First-principles data

Sr₂TiN₂I₂ in No. 139, pressurized to 10 GPa by PBE -> atomic volume 19.8 A^3/atom
Mn₂Co₄HgGe in No. 166 by SevenNet-l3i5 (machine-learned potential) -> atomic volume 12.5 A^3/atom
SiGe in No. 164 by GFN1-xTB (tight binding) -> atomic volume 23.1 A^3/atom
GaAl3N4 in C2/m, -2% biaxial strain in the (001) plane by SevenNet-0+D3(BJ) (machine-learned potential) -> atomic volume 9.7 A^3/atom
4H-ZnS by CHGNet 0.3.0 (machine-learned potential) -> atomic volume 20.2 A^3/atom [experiment: volume = 19.81 Å³/atom (4-layer polytype, diffraction)]
LaSbN2I2 in Pmm2, at 4 GPa by PBE+D3(BJ) -> atomic volume 24.2 A^3/atom
ZrTiO₄ in No. 65, -2% biaxial strain parallel to (001) by PET-MAD-S 1.6 (machine-learned potential) -> atomic volume 11.3 A^3/atom
KP₂ in No. 227 by PBE -> atomic volume 20.5 A^3/atom